Calculated properties

| Compound | Space group | expt. | Method | Remark | Result |
|---|---|---|---|---|---|
| MgZn2-type HfMn2 | - | a = 4.995, c = 8.213 Å (diffraction) | DFT-LDA | - | unit-cell edge length a 4.777 angstrom; c 7.959 angstrom |
| Sn2P2S6 (tin thiohypodiphosphate) | Pc, monoclinic | - | B3LYP | it relaxed far from the starting structure | computed direct gap E_g^dir 3.87 eV |
| stibiocolumbite (NbSbO4) | - | band gap 3.1 eV (powder, diffuse reflectance) | PBE0 | - | computed direct gap E_g^dir 4.63 eV |
| Na2CdGe2Se6 | Cc | - | HSE06+D3 | - | computed bandgap energy 2.45 eV |
| Ba2BiInSe5 | Cmc2_1, orthorhombic | a = 4.328, b = 19.117, c = 13.181 Å (293 K, diffraction, on the paper's own axes) | GGA-PBE | - | unit-cell edge length a 4.362 angstrom; lattice constant b 19.456 angstrom; c 13.380 angstrom |
| Bi2O2Se (bismuth oxyselenide) | I4/mmm, tetragonal | a = 3.886, c = 12.207 Å (high-resolution X-ray diffraction) | RPBE | - | unit-cell edge length a 3.960 angstrom; c 12.571 angstrom |
| 1T-palladium ditelluride | - | - | r²SCAN | - | cohesive energy E_coh 3.22 eV/atom |
| OsO4 (osmium tetroxide) | C2/c, monoclinic | - | revTPSS | - | unit-cell edge length a 10.426 angstrom; lattice constant b 5.518 angstrom; c 10.033 angstrom; ∠(a, c) 116.74 degrees |
| SmRh2 | Fd-3m | volume 17.61 Å³/atom (diffraction) | OFR2 | - | average volume per atom 17.7 Å³ per atom |
| B2 TiCo | Pm-3m, cubic | - | r2SCAN+D4 | - | average volume per atom 13.2 Å³ per atom |
| 2H-molybdenum diselenide | - | formation enthalpy -234.4 kJ/mol (298 K, fluorine combustion calorimetry) | r2SCAN+rVV10 | - | ΔE_f -0.76 eV/atom |
| α-MoO3 | Pnma | a = 13.856, b = 3.698, c = 3.962 Å (diffraction, on the paper's own axes) | GGA-PBE | it relaxed far from the starting structure | unit-cell edge length a 16.795 angstrom; lattice constant b 3.680 angstrom; c 3.940 angstrom |